Task: estimate the r2SCAN meta-GGA result for orthorhombic Sc2InN3 (space group Immm).
Answer: lattice constant a 3.238 Å, b-axis length 4.567 Å, c-axis length 9.643 Å, ρ 5.746 g/cm3, mean NN distance 2.244 Å and shortest center-to-vertex distance in the N coordination polyhedron 2.225 Å

Task: estimate the r2SCAN meta-GGA result for monoclinic Li3BrICl (space group Cc) (-1.5% biaxial strain in the (100) plane).
Answer: lattice constant a 7.321 Å, b-axis length 12.32 Å, c-axis length 7.117 Å, ρ 2.880 g/cm3, mean NN distance 2.459 Å and shortest center-to-vertex distance in the Li coordination polyhedron 2.372 Å

Task: estimate the r2SCAN meta-GGA result for yavapaiite-type SrGeP2O8 (space group C2/m) (-0.5% uniaxial strain along [010]).
Answer: lattice constant a 7.868 Å, b-axis length 5.065 Å, c-axis length 7.361 Å, ρ 3.976 g/cm3, mean NN distance 1.645 Å and shortest center-to-vertex distance in the Ge coordination polyhedron 1.828 Å

Q: What does r2SCAN meta-GGA give for tetragonal YC2 (space group I4/mmm) (+1% biaxial strain in the (001) plane)?
A: The lattice constant a is 3.713 Å, the c-axis length is 6.177 Å, the ρ is 4.403 g/cm3, the mean NN distance is 1.676 Å, the shortest center-to-vertex distance in the C coordination polyhedron is 1.292 Å and the longest C bond length in the first coordination shell is 1.292 Å.
In experiments on unstrained YC2 (CaC2 type, I4/mmm), a = 3.664, c = 6.169 Å (297 K, neutron diffraction). In experiments on unstrained YC2 (tetragonal, I4/mmm), the density is 4.53 g/cm³ (theoretical).

Q: What does r2SCAN meta-GGA give for ZrRh2Li (space group P4/mmm)?
A: The lattice constant a is 4.164 Å, the c-axis length is 3.449 Å, the ρ is 8.441 g/cm3, the mean NN distance is 2.703 Å, the shortest center-to-vertex distance in the Zr coordination polyhedron is 2.703 Å and the longest Zr bond length in the first coordination shell is 2.944 Å.

Task: estimate the r2SCAN meta-GGA result for δ′-NbN (space group P63/mmc).
Answer: lattice constant a 2.969 Å, c-axis length 5.582 Å, ρ 8.332 g/cm3 and mean NN distance 2.210 Å
Experimentally, it has a = 2.968, c = 5.535 Å (δ (NbN II), hexagonal, X-ray powder diffraction). Experimentally, NbN (NaCl type, Fm-3m) has a density of 8.4 g/cm³.

Task: estimate the r2SCAN meta-GGA result for NiAs-type TiAs (at 2 GPa).
Answer: lattice constant a 3.649 Å, c-axis length 6.017 Å, ρ 5.876 g/cm3, mean NN distance 2.589 Å, shortest center-to-vertex distance in the As coordination polyhedron 2.589 Å and longest As bond length in the first coordination shell 2.589 Å
Measurements on TiAs (β, NiAs type, P63/mmc) at ambient pressure find a = 3.64, c = 6.15 Å.

Task: estimate the HSE06 hybrid DFT result for monoclinic PbNb2O6 (space group C2/m).
Answer: lattice constant a 10.01 Å, b-axis length 3.854 Å, c-axis length 7.595 Å, ρ 6.070 g/cm3, mean NN distance 1.935 Å and conventional unit-cell parameter β 114.0 degrees
Experimentally, PbNb2O6 (phase not stated) has a density of 6.6 g/cm³ (298 K).

Q: What does r2SCAN meta-GGA give for tetragonal Mg2ZrCu (space group I4/mmm)?
A: The lattice constant a is 4.455 Å, the c-axis length is 15.43 Å, the ρ is 4.411 g/cm3 and the mean NN distance is 2.829 Å.

Q: What does DFT (PBEsol) give for Ba2As (space group I4/mmm) (remark: doubtful)?
A: The lattice constant a is 4.904 Å.
In experiments on Ba2As (I4/mmm), a = 5.13, c = 17.36 Å (diffraction).

Q: What does r2SCAN meta-GGA give for cubic ReO3?
A: The lattice constant a is 3.746 Å, the ρ is 7.396 g/cm3, the mean NN distance is 1.873 Å and the shortest Re–X distance (X any atom) is 1.873 Å.
Experimentally, ReO3 (Pm-3m) has a = 3.75 Å (cubic ReO3 type, approximate value) and a density of 7.43 g/cm³.

Q: What does r2SCAN meta-GGA give for tetragonal Mg4RhCu (space group P4/mmm)?
A: The lattice constant a is 3.197 Å, the c-axis length is 10.04 Å, the ρ is 4.266 g/cm3 and the mean NN distance is 2.689 Å.

Q: What does r2SCAN meta-GGA give for orthorhombic B5N4Sb (space group Imm2) (remark: doubtful: two programs disagree under PBEsol)?
A: The lattice constant a is 2.638 Å.

Q: What does r2SCAN meta-GGA give for tetragonal Mg2HgZnTe4 (space group P-4m2)?
A: The lattice constant a is 4.526 Å, the c-axis length is 12.84 Å, the ρ is 5.210 g/cm3 and the mean NN distance is 2.755 Å.

Task: estimate the HSE06 hybrid DFT result for trigonal MgCdSnS3 (space group P3m1) (+0.5% biaxial strain in the (11-20) plane).
Answer: lattice constant a 3.891 Å, c-axis length 9.652 Å, ρ 4.635 g/cm3, mean NN distance 2.714 Å, shortest center-to-vertex distance in the Mg coordination polyhedron 2.645 Å and longest Mg bond length in the first coordination shell 2.685 Å

Q: What does r2SCAN meta-GGA give for rhombohedral Ca2Pt3Sn (space group R-3m)?
A: The lattice constant a is 5.658 Å, the c-axis length is 12.93 Å, the ρ is 10.90 g/cm3 and the mean NN distance is 2.857 Å.

Task: estimate the r2SCAN meta-GGA result for NiAgIn2 (space group P-3m1).
Answer: lattice constant a 4.196 Å, c-axis length 5.235 Å, ρ 8.244 g/cm3, mean NN distance 2.626 Å and mean nearest-neighbour (NN) distance of silver for a coordination number of 8 2.823 Å

Task: estimate the r2SCAN meta-GGA result for SrAl2S4 (space group I422) (-1.6% biaxial strain in the (110) plane).
Answer: lattice constant a 7.478 Å, c-axis length 5.801 Å, ρ 2.764 g/cm3, mean NN distance 2.375 Å, shortest center-to-vertex distance in the Sr coordination polyhedron 3.132 Å and longest Sr bond length in the first coordination shell 3.175 Å

Task: estimate the r2SCAN meta-GGA result for tetragonal LuLi2GaS4 (space group I-4).
Answer: lattice constant a 5.671 Å, c-axis length 11.07 Å, ρ 3.607 g/cm3 and mean NN distance 2.364 Å

Task: estimate the r2SCAN meta-GGA result for rhombohedral AcOH (space group R-3m).
Answer: lattice constant a 4.201 Å, c-axis length 20.87 Å, ρ 7.622 g/cm3 and mean NN distance 2.563 Å

Q: What does r2SCAN meta-GGA give for tetragonal YInAl2N4 (space group I-4) (+4.5% biaxial strain in the (001) plane)?
A: The lattice constant a is 5.065 Å, the c-axis length is 8.221 Å, the ρ is 4.941 g/cm3, the mean NN distance is 1.987 Å, the shortest center-to-vertex distance in the Y coordination polyhedron is 2.279 Å and the longest Y bond length in the first coordination shell is 2.279 Å.

Q: What does DFT (PBEsol) give for monoclinic Sr2Sn4Sb3As (space group Cm)?
A: The lattice constant a is 18.28 Å, the b-axis length is 4.412 Å, the c-axis length is 7.615 Å, the ρ is 5.955 g/cm3, the mean NN distance is 2.941 Å and the conventional unit-cell parameter β is 98.10 degrees.

Q: What does HSE06 hybrid DFT give for orthorhombic In3AlP2As2 (space group Amm2) (+1.5% uniaxial strain along [001])?
A: The lattice constant a is 4.138 Å, the b-axis length is 8.305 Å, the c-axis length is 11.97 Å, the ρ is 4.707 g/cm3, the mean NN distance is 2.502 Å and the shortest center-to-vertex distance in the P coordination polyhedron is 2.458 Å.

Task: estimate the DFT (PBEsol) result for Mn2NiPt9 (space group P-3m1).
Answer: lattice constant a 5.453 Å, c-axis length 6.686 Å, ρ 18.56 g/cm3 and mean NN distance 2.717 Å

Task: estimate the DFT (PBEsol) result for tetragonal Mn3FeAl4 (space group P4/mmm) (+3% biaxial strain in the (110) plane).
Answer: lattice constant a 2.846 Å, c-axis length 12.56 Å, ρ 5.370 g/cm3, mean NN distance 2.493 Å, shortest center-to-vertex distance in the Mn coordination polyhedron 2.543 Å and longest Mn bond length in the first coordination shell 3.246 Å

Q: What does r2SCAN meta-GGA give for orthorhombic In4GaP4Bi (space group Imm2)?
A: The lattice constant a is 4.213 Å, the b-axis length is 4.214 Å, the c-axis length is 30.15 Å, the ρ is 5.348 g/cm3 and the mean NN distance is 2.557 Å.

Task: estimate the DFT (PBEsol) result for Mg2ScPd2 (space group C2/m).
Answer: lattice constant a 7.856 Å, b-axis length 4.547 Å, c-axis length 5.484 Å, ρ 5.895 g/cm3, mean NN distance 2.736 Å and conventional unit-cell parameter β 118.2 degrees

Task: estimate the r2SCAN meta-GGA result for tetragonal Bi2VSbO8 (space group I-4) (at 5 GPa).
Answer: lattice constant a 5.196 Å, c-axis length 11.35 Å, ρ 7.790 g/cm3, mean NN distance 1.898 Å, shortest center-to-vertex distance in the Bi coordination polyhedron 2.349 Å and longest Bi bond length in the first coordination shell 2.508 Å

Q: What does r2SCAN meta-GGA give for monoclinic MgZnHgO3 (space group P2/m) (+1% uniaxial strain along [001])?
A: The lattice constant a is 5.399 Å, the b-axis length is 3.118 Å, the c-axis length is 8.757 Å, the ρ is 7.877 g/cm3, the mean NN distance is 2.047 Å and the average strain perpendicular to the loading direction is -0.549 %.

Task: estimate the r2SCAN meta-GGA result for orthorhombic K4IBrCl2F4 (space group Amm2) (-3% biaxial strain in the (001) plane).
Answer: lattice constant a 5.247 Å, b-axis length 5.249 Å, c-axis length 20.68 Å, ρ 2.974 g/cm3, mean NN distance 2.437 Å and shortest center-to-vertex distance in the Cl coordination polyhedron 2.213 Å

Task: estimate the r2SCAN meta-GGA result for tetragonal CaMgIn (space group P4/nmm) (at 2 GPa).
Answer: lattice constant a 4.411 Å, c-axis length 8.185 Å, ρ 3.737 g/cm3, mean NN distance 3.068 Å, shortest center-to-vertex distance in the Ca coordination polyhedron 3.232 Å and longest Ca bond length in the first coordination shell 3.977 Å

Q: What does DFT (PBEsol) give for monoclinic CuBOSe (space group Cc)?
A: The lattice constant a is 6.716 Å, the b-axis length is 8.501 Å, the c-axis length is 4.314 Å, the ρ is 5.521 g/cm3, the mean NN distance is 1.824 Å and the conventional unit-cell parameter β is 124.2 degrees.